Simulation summary

GLLB-SC run on Pb2HfO4 (space group I4/mmm), at 15 GPa finished: computed band gap = 3.47 eV
PBEsol run on Cu-Fe compound Cu₅Fe (space group Cmmm) finished: magnetic moment = 0.45 μB per atom
MACE-MPA-0 (machine-learned potential) run on HfCo2P2 (space group I4/mmm) finished: lowest optical phonon at the zone centre (negative if imaginary) = 66.56 cm⁻¹
PBEsol run on Ni-Pd compound Ni₇Pd₂ (space group P3̄1m) finished: computed band gap = 0.00 eV
optB88-vdW run on RbF₅ (rubidium fluoride) (space group I4₁/amd), lattice parameters set to KF₅ values finished: electron effective mass = 0.35 electron masses
SevenNet-0 (machine-learned potential) run on BaCdO2 (space group P3121) (remark: without LO-TO splitting) finished: highest zone-center phonon = 483 cm⁻¹
PBEsol+DMFT run on Hf-Nb-Co-Ru compound HfNb₃Co₈Ru₄ (space group Pm3̄m) finished: largest lasting moment of a d shell in the paramagnet = 0.831 μB, largest instantaneous moment of a d shell = 1.737 μB, mass enhancement of the quasiparticles = 2.185
PBEsol run on HfRu₃C (hafnium ruthenium carbide) (space group Pm3̄m), (110) biaxial strain, ε = -0.8% finished: volume = 13.0 Å³ per atom
MACE-MPA-0 (machine-learned potential) run on Rb2KCu3P2 (space group R-3m) finished: elastic constant C11 = 31.95 GPa, elastic constant C12 = 9.93 GPa, elastic constant C13 = 20.51 GPa, elastic constant C33 = 46.88 GPa, elastic constant C44 = 7.75 GPa
r2SCAN run on ordered MgSe₀.₅S₀.₅ (space group P4̄m2) (remark: doubtful) finished: hole mass (harmonic mean over directions) = 0.675 m_e
WC run on Mg₂YSbO₆ (space group R3) finished: electron effective mass = 0.42 electron masses
r2SCAN run on chalcopyrite AgAlSe₂, (001) biaxial strain, ε = +0.5% finished: volume = 24.6 Å³ per atom; vs expt.: unstrained AgAlSe2 (I-42d): volume = 23.83 Å³/atom (diffraction)
SOGGA run on TiMoAs₂ (titanium molybdenum arsenide) (space group Pmc2₁), -2% [001] uniaxial strain finished: volume = 15.9 Å³ per atom
r2SCAN+rVV10 run on FeS6F2 (space group P-1), spins alternating (100) planes finished: largest spin moment on one atom = 3.613 μB, energy relative to the ferromagnetic start = -11.07 meV per Fe atom
r2SCAN run on AgScInAl (space group Pmmm), -0.75% uniaxial strain along [010] finished: volume = 19.3 Å³ per atom
r2SCAN run on Ca₂CrAs₃ (calcium chromium arsenide) (space group P1̄) finished: formation energy = -0.79 eV per atom
PBEsol run on ordered Sn₀.₅Si₀.₅O₂ (space group P312), (0001) biaxial strain, ε = -1.5% (remark: doubtful: the cell's symmetry or starting geometry may have kept it from a lower structure) finished: computed band gap = 1.83 eV
vdW-DF-C09 run on Ba-Rh-Ag compound Ba₄RhAg₃ (space group R3̄m) finished: formation energy = -0.25 eV per atom
PBEsol run on MgAl₂PbO₆ (magnesium aluminum lead oxide) (space group R3) finished: hole mass (harmonic mean over directions) = 1.662 m_e, shear modulus (Hill average) = 100.5 GPa, Young's modulus (Hill average) = 253.4 GPa, elastic constant C11 = 351.7 GPa, elastic constant C12 = 137.9 GPa
r2SCAN run on Cu-Sn-Bi compound Cu₂SnBi (space group P3m1) finished: density of states within about 0.4 eV of the Fermi level = 0.360 states/eV per atom
GW (G0W0 from r2SCAN) run on GaBAs2 (space group Pmc21) finished: computed smallest direct gap = 1.034 eV
vdW-DF3-opt2 run on SrAl₂As₂ (strontium aluminum arsenide) (space group R3̄m) finished: volume = 24.8 Å³ per atom
BEEF-vdW run on Cu-Mg compound CuMg₅ (space group P4/mmm) (remark: doubtful) finished: density of states within about 0.2 eV of the Fermi level = 0.380 states/eV per atom
PET-MAD-S 1.6 (machine-learned potential) run on Au-Sn-Bi compound Au₂SnBi (space group Pmma) finished: volume = 24.4 Å³ per atom
r2SCAN+D3(BJ) run on TaPt₂Se₃Te₃ (space group Cm), at p = 8 GPa finished: longest distance from Ta to its first shell of neighbours = 2.789 Å, change in volume = -13.47 %
PBEsol run on Mg3PtAg2 (space group P4/mmm) finished: density of states within about 0.2 eV of the Fermi level = 0.321 states/eV per atom
vdW-DF-cx run on ZrNbAg₁₂Sb₂ (zirconium niobium silver antimonide) (space group I4/mmm) (remark: doubtful: it includes the strain energy of another functional's geometry) finished: formation energy = 0.17 eV per atom
PBEsol run on Pt7Co (space group I4/mmm), on the lattice of Rh7Co finished: mean distance to the nearest neighbour = 2.651 Å, mean distance from the Pt site to its 12 nearest neighbours = 2.652 Å
MACE-MPA-0 (machine-learned potential) run on ZnCdSi₂As₄ (space group I4̄) finished: elastic constant C44 = 35.99 GPa, Poisson's ratio (Hill average) = 0.329, longitudinal speed of sound in a polycrystal = 4.688 km/s, transverse speed of sound in a polycrystal = 2.369 km/s, elastic Debye temperature = 275.6 K
PET-OMAD-S (machine-learned potential) run on Nb-Ga compound Nb₈Ga (space group I4/mmm) finished: volume = 17.3 Å³ per atom
HSE06 run on Ta5VCr2 (space group I4/mmm) finished: computed band gap = 0.00 eV
r2SCAN run on Pd₆Ag₂B (palladium silver boride) (space group Fm3̄m) finished: lattice constant a = 8.106 Å, density = 10.79 g/cm³, mean distance to the nearest neighbour = 2.246 Å